According to PET-OMat-S (machine-learned potential), InBi (indium monobismuthide) [P4/nmm, tetragonal] ([001] axis strained uniaxially by -2.4%) has a volume of 31 Å³/atom. When unstrained InBi (P4/nmm) is measured, the volume is 29.88 Å³/atom (diffraction).
At the vdW-DF-cx level, ZrTiSn2Te8 [P2/m, monoclinic] shows a volume of 31 Å³/atom.
According to PET-OMat-S (machine-learned potential), monoclinic Nb6C5 [C2/m, monoclinic] (+1.5% (010) biaxial strain) has a volume of 13 Å³/atom. When unstrained Nb6C5 (C2/m) is measured, the volume is 12.00 Å³/atom (diffraction).
At the LDA level, ZrNbN2 [P-6m2] (-1.5% biaxial strain in the (0001) plane) shows a volume of 11 Å³/atom.
At the PET-OMat-S (machine-learned potential) level, CaMn2Sb2 [P-3m1, trigonal] (pressure: 6 GPa) shows a volume of 22 Å³/atom.
According to PET-MAD-S 1.6 (machine-learned potential), WIrO6 [P4/mmm] (+0.5% biaxial strain in the (100) plane) has a volume of 14 Å³/atom.
At the PBEsol level, HCoSe2 [Cmcm, orthorhombic] (pressure: 10 GPa) shows a volume of 15 Å³/atom.
At the GFN1-xTB (tight binding) level, B6P5As [Cm, monoclinic] shows a volume of 12 Å³/atom.
At the PET-OMat-S (machine-learned potential) level, Ti2RuFeO6 [R3, rhombohedral] shows a volume of 11 Å³/atom.
According to WC, RuNi [Pm-3m, cubic] has a volume of 12 Å³/atom.
At the PBE+D3(BJ) level, Sn4SSe7 [P3m1] shows a volume of 24 Å³/atom.
At the PBE level, Nb3MoCo8 [P-4m2] (at 12 GPa) shows a volume of 12 Å³/atom.